DFT results

ordered YSc0.5In0.5N2 (R3m) by SevenNet-0+D3(BJ) (machine-learned potential) -> bulk elastic modulus 163 GPa
ReMoO6 (P4/mmm) by PET-MAD-S 1.6 (machine-learned potential) -> C44 65.27 GPa
ordered W0.5Mo0.5Te2 (P-6m2) by rev-vdW-DF2 (remark: without LO-TO splitting) -> top zone-centre optical mode 283 cm⁻¹
TiSiC2 (R3m), +1.5% biaxial strain in the (0001) plane by PBEsol -> atomic volume 11.8 Å^3/atom
PdNi6AuIn4 (Pmm2) by SevenNet-0 (machine-learned potential) -> lowest zone-center optical phonon frequency (negative if imaginary) -46.40 cm⁻¹
ordered ZnSe0.5Te0.5 (P3m1) by PBE+D3(BJ) -> electron effective mass m* 0.10 mₑ
Pb2RuHfO6 (I4/m) by SCAN -> computed band gap 0.00 eV
ordered AgTa0.5Nb0.5O3 (C2) by SevenNet-l3i5 (machine-learned potential) (remark: without LO-TO splitting) -> top zone-centre optical mode 730 cm⁻¹
CaH2O2, sheet, +0.75% biaxial strain in its plane by PBE -> IP 4.91 eV
Mg2FeRhNi4C2 (I4/mmm) by PET-OMat-S (machine-learned potential) -> ΔEf -0.17 eV/atom
ordered W0.5Mo0.5C (Pmm2), +1.6% [010] uniaxial strain by PBE -> average DOS within approximately ±0.2 eV of the Fermi level 0.189 states/eV per atom, average Fermi velocity 4.830 10⁵ m/s
RbLaHfZrO6 (Cm), +4.5% shear, axes [010] and [001] by HSE06@PBE -> computed smallest valence-to-conduction band gap at the same k-point 5.484 eV
ordered Hf0.25Ti0.75O2 (Cm), +1.2% (001) biaxial strain by MACE-MPA-0 (machine-learned potential) -> atomic volume 13.1 Å^3/atom
chalcopyrite CuInSe2 (I-42d), +0.75% biaxial strain in the (001) plane by PBEsol -> length of lattice vector a 5.810 angstrom, unit cell dimension c 11.49 angstrom, density 5.758 g/cm^3, mean distance to the closest neighbouring atom 2.456 angstrom, d_min(Se–first shell) 2.400 angstrom, largest Se–ligand distance in the first coordination shell 2.623 angstrom [measured: unstrained CuInSe2 (I-42d): density = 5.65 g/cm³ (298 K); unstrained CuInSe2 (chalcopyrite, I-42d): a = 5.8, c = 11.5 Å]
ordered In0.875Al0.125N (Pm), +0.5% (001) biaxial strain by r2SCAN -> largest In–ligand distance in the first coordination shell 2.266 angstrom, lattice strain perpendicular to the (001) planes -0.365 %
ecandrewsite (zinc metatitanate) by PET-OMat-S (machine-learned potential) -> atomic volume 10.7 Å^3/atom
Pb3S2Se (P-3m1) by WC -> ΔEf -0.67 eV/atom
W3MoS4Te4 (Pm), +2% uniaxial strain along [010] by r²SCAN+rVV10 -> average DOS within approximately ±0.4 eV of the Fermi level 0.271 states/eV per atom
w-aluminum nitride, +1% [11-20] uniaxial strain by revPBE+D3(BJ) -> harmonic mean of the directional hole effective masses 0.632 mₑ, total energy per atom referenced to zero strain 0.969 meV per atom, stress along the uniaxial loading direction (positive for tension) 3.020 GPa
indium oxyfluoride (InOF) (Fddd), -0.75% (010) biaxial strain by PBE -> largest F–ligand distance in the first coordination shell 2.157 angstrom, lattice strain perpendicular to the (010) planes 0.767 %
tantala (Ta2O5) (Pmm2) by r2SCAN -> length of lattice vector a 3.839 angstrom, cell length b 7.334 angstrom, unit cell dimension c 6.198 angstrom, density 8.410 g/cm^3, mean distance to the closest neighbouring atom 1.937 angstrom, d_min(O–first shell) 1.920 angstrom [measured: Ta2O5 (phase not stated): density = 8.2 g/cm³ (printed as specific gravity)]
ordered Cd0.5Zn0.5Te (P3m1), -3% [11-20] uniaxial strain by PBE -> electron effective mass m* 0.06 mₑ
cubic perovskite SrCoO3 (Pm-3m), +0.5% biaxial strain in the (001) plane by PET-OMat-S (machine-learned potential) -> total energy per atom referenced to zero strain 0.191 meV per atom, average in-plane stress (tensile positive) 0.554 GPa
MnFe2Ga (I4/mmm), +1.5% biaxial strain in the (001) plane by PBEsol -> lattice strain perpendicular to the (001) planes -1.428 %
PtMo3Se5Te3 (P3m1) by PBE -> average DOS within approximately ±0.4 eV of the Fermi level 0.236 states/eV per atom
AgCrSSe (R3m), +0.5% [0001] uniaxial strain by LDA+U -> magnetic moment per atom 0.75 μB per atom
2H-gallium(III) arsenide by PBEsol -> length of lattice vector a 4.011 angstrom, unit cell dimension c 6.607 angstrom, density 5.218 g/cm^3, mean distance to the closest neighbouring atom 2.461 angstrom [measured: a = 3.989, c = 6.564 Å (powder); GaAs (F-43m): density = 5.32 g/cm³ (semi-insulating)]
ordered PbHf0.5Ti0.5O3 (P4/mmm) by HSE06 -> computed band gap 2.86 eV
RbLuO2 (R-3m) by PBE -> harmonic mean of the directional hole effective masses 0.946 mₑ
ordered Ge0.25Si0.75 (P3m1) by r2SCAN -> density 3.150 g/cm^3, mean distance to the closest neighbouring atom 2.366 angstrom, length of lattice vector a 3.874 angstrom, unit cell dimension c 12.72 angstrom, avg. NN distance at the Ge site (4 neighbors) 2.390 angstrom
chalcopyrite AgAlSe2 (I-42d), -1.5% biaxial strain in the (110) plane by HSE06@PBE -> computed band gap 2.15 eV [measured: unstrained AgAlSe2 (I-42d): band gap = 2.5 eV]
Zr2AlN MAX phase by revPBE -> average DOS within approximately ±0.2 eV of the Fermi level 0.390 states/eV per atom